Calculations on monoclinic In2 S4 Te1 (C2/m, #12) with HSE06+D3 yield a volume of 27.4 Å³/atom.
With r2SCAN meta-GGA, we obtain for tetragonal Al3 In1 Sb4 (I-42m, #121) a volume of 30.8 Å³/atom.
With MACE-MPA-0+D3(BJ) (machine-learned potential), we obtain for trigonal Ag2 Al1 In1 O4 (P-3m1, #164) (remark: without LO-TO splitting) a highest zone-center phonon of 638 cm-1.
Calculations on Pd7Ir (Fm-3m) with r²SCAN+rVV10 yield a density of states within about 0.2 eV of the Fermi level of 1.584 states/eV per atom.
With r²SCAN+D3(BJ), we obtain for tetragonal Br1 Cl1 Li2 (P-4m2, #115) (P = 2 GPa) a lowest optical phonon at the zone centre (negative if imaginary) of 85.22 cm⁻¹, a mean electronic relative permittivity of 2.646, a long-wavelength refractive index (mean over directions) of 1.627 and a birefringence (extraordinary less ordinary index) of -0.001.
With r2SCAN meta-GGA, we obtain for Sc2GaAlN4 (C2/m) (at 2 GPa) a volume of 10.1 Å³/atom.
With r²SCAN+SOC, we obtain for NbSi5Mo2Ru4 (I4/mmm) a volume of 13.4 Å³/atom.
With PET-OMat-S (machine-learned potential), we obtain for orthorhombic Ni2 Si1 Ti2 (Immm, #71) a volume of 13.6 Å³/atom.
Calculations on trigonal Ag1 Cd1 Cl3 (P-31m, #162) (in the MgAgCl3 lattice) with DFT (PBEsol) yield a static dielectric constant of 7.8.
Calculations on trigonal Al2 Cu1 Pt3 (P3m1, #156) (under biaxial strain of +3.6% in the (0001) plane) with r2SCAN meta-GGA yield a strain normal to the (0001) plane of -2.862 %.
With PET-MAD-S 1.6 (machine-learned potential), we obtain for monoclinic Au1 Ba8 Cu3 (C2/m, #12) a bulk modulus of 18 GPa.
Calculations on hexagonal Ba3 N1 P1 (P63/mmc, #194) with r²SCAN+SOC yield a calculated band gap of 1.11 eV.
With r²SCAN+D3(BJ), we obtain for orthorhombic Ag3 La2 Pt4 Zn1 (C222, #21) a density of states within about 0.4 eV of the Fermi level of 0.364 states/eV per atom and an energy of mixing from LaPt2Zn2 and LaPt2Ag2 in the I4/mmm structure of 5.135 meV/atom.
With vdW-DF-C09, we obtain for orthorhombic Al2 Na2 Po1 Te3 (Fmm2, #42) an electron effective mass of 0.27 m_e.
Calculations on cristobalite-type BAsO4 ((110) plane strained biaxially by +2.4%, remaining dimensions unchanged) with GW (G₀W₀@r²SCAN) yield a calculated band gap of 7.93 eV.
Calculations on cubic Al1 Fe1 Ni1 Ti1 (F-43m, #216) (under biaxial strain of +3% in the (001) plane) with DFT (PBEsol) yield a lowest optical phonon at the zone centre (negative if imaginary) of 199.2 cm⁻¹.
With DFT (PBEsol), we obtain for Nb5Cr (Cmmm) (at 10 GPa) a volume of 15.7 Å³/atom.
Calculations on trigonal Al3 As1 In1 P3 (P3m1, #156) (in the GaAl3P3As lattice) with r2SCAN meta-GGA yield a static dielectric constant of 9.9.
Measurements on unstrained BaAl2O4 (P6322) find a volume of 14.88 Å³/atom (diffraction). With rigid-ion Morse (force field), we obtain for BaAl2O4 (C2) (-3.6% uniaxial strain along [001]) a volume of 14.4 Å³/atom.
With r2SCAN meta-GGA, we obtain for triclinic Be1 Ge1 Na2 S1 Se3 (P1, #1) (under biaxial strain of +1.5% in the (001) plane) (remark: without LO-TO splitting) a highest zone-center phonon of 518 cm-1.
Calculations on tetragonal In1 Pt2 Sr1 Zn1 (I-4m2, #119) with r²SCAN+SOC yield a density of states within about 0.2 eV of the Fermi level of 0.405 states/eV per atom.
With HSE06 hybrid DFT, we obtain for rhombohedral Se6 Sn1 Ti1 Zr1 (R3, #146) (in the HfZrSnSe6 lattice) a calculated band gap of 0.50 eV.
With DFT-LDA, we obtain for trigonal Cl2 H1 K3 (P-3m1, #164) a hole mass (harmonic mean over directions) of 4.594 m_e.
With DFT (PBEsol), we obtain for rhombohedral B4 Pd1 (R-3m, #166) a resistivity times mean free path, ρλ (along c) of 12.27 10⁻¹⁶ Ω m².
With r2SCAN meta-GGA, we obtain for triclinic Al1 Na1 Se1 Sn1 Te3 (P1, #1) a mean distance from Te to its 2 nearest neighbours of 2.696 Å.
Calculations on rhombohedral Ba3 Lu4 O9 (R32, #155) (under biaxial strain of -2% in the (0001) plane) with DFT (PBEsol) (remark: doubtful: two programs disagree under PBEsol) yield an energy relative to the unstrained cell of 10.53 meV/atom.
Calculations on triclinic Po3 S2 Se4 (P1, #1) with HSE06+D3(BJ) yield a hole mass (harmonic mean over directions) of 0.183 m_e, a highest zone-centre vibration of the computed cell of 332.4 cm⁻¹ and an energy of mixing from PoSe2 and PoS2 in the C2/m structure of 8.495 meV/atom.
With PET-OMat-S+D3(BJ) (machine-learned potential), we obtain for orthorhombic As2 Cd1 Ge1 In2 Sb2 (Fmm2, #42) a shear modulus (Hill average) of 21.61 GPa, a Young's modulus (Hill average) of 56.50 GPa, a highest zone-centre vibration of the computed cell of 234.5 cm⁻¹, an energy of mixing from CdIn2GeAs4 and CdIn2GeSb4 in the I-42m structure of 17.12 meV/atom, a Poisson's ratio (Hill average) of 0.307 and a longitudinal speed of sound in a polycrystal of 3.727 km/s.
Calculations on orthorhombic Ag3 S2 Te2 V1 (Cmm2, #35) with r2SCAN meta-GGA (remark: without LO-TO splitting) yield a highest zone-center phonon of 411 cm-1.
Calculations on laitakarite (Bi4Se2S) (P = 1.5 GPa) with BEEF-vdW yield a volume of 30.5 Å³/atom.
Calculations on triclinic Au2 In1 Sb1 (P1, #1) with HSE06 hybrid DFT yield a volume of 21.9 Å³/atom.
With PET-MAD-S 1.6 (machine-learned potential), we obtain for Nb2Mo2CN2 (Imm2) a volume of 11.6 Å³/atom.